Cs2PtCl2Br2 (Pmm2), -2% biaxial strain in the (001) plane by r²SCAN -> volume 39 Å³ per atom
Mg3S2Se (Cc) by SCAN+rVV10 -> volume 23 Å³ per atom
TeO2 (P4_2/mbc) by HSE06+D3(BJ) -> volume 16 Å³ per atom; vs observed: TeO2 (P41212): volume 14.66 Å³/atom (diffraction)
PtNiSi (P4/nmm) by HSE -> volume 13 Å³ per atom
GaBNAs (P-6m2), at 0.5 GPa by SevenNet-0+D3(BJ) (machine-learned potential) (remark: doubtful: it relaxed to a cell whose proportions differ from the given one's by over 8%) -> volume 15 Å³ per atom
InCrO2 (R-3m) by GGA-PBEsol -> volume 13 Å³ per atom
ordered Mo0.5W0.5Ge2 (Cmmm), at 6 GPa by WC -> volume 15 Å³ per atom
NaSr2InI4Br2 (P1) by r²SCAN -> volume 42 Å³ per atom
TiTaHfAl5 (P4/mmm) by r2SCAN+rVV10 -> volume 17 Å³ per atom
ScGa2Al3 (P-4m2) by HISS -> volume 18 Å³ per atom
NaPSe3 (C2/m) by r²SCAN -> volume 27 Å³ per atom
Sr6ZrO8 (Fm-3m), at 2 GPa by PET-OMat-S+D3(BJ) (machine-learned potential) -> volume 17 Å³ per atom
Li3Cl2At (Imm2), +2.4% biaxial strain in the (001) plane by HSE -> volume 25 Å³ per atom
H3OCl (R3m) by r2SCAN+D3(BJ) (remark: doubtful: two programs disagree under rVV10) -> volume 11 Å³ per atom
BaCaPd2Al4 (Amm2) by rVV10 -> volume 23 Å³ per atom
Rb4PbP2 (R-3m) by PBEsol+D3 -> volume 40 Å³ per atom
Ag2GeSiS4 (Fmm2) by SevenNet-l3i5 (machine-learned potential) -> volume 22 Å³ per atom
MgHfCuZn (F-43m) by GGA-PBEsol -> volume 16 Å³ per atom
TlInBi2O8 (C2/m) by HSE -> volume 16 Å³ per atom
MgHg2Zn3Te6 (P3m1) by HSE -> volume 32 Å³ per atom
LaLu3S4F4 (Imm2) by GGA-PBEsol -> volume 16 Å³ per atom
CoPt3Si8 (Pm-3m) by MACE-MPA-0 (machine-learned potential) -> volume 16 Å³ per atom
Sc2SeS2 (Fdd2) by GGA-PBEsol -> volume 21 Å³ per atom
CsRb3Sr2Ca2As4 (Fmm2) by GGA-PBEsol -> volume 37 Å³ per atom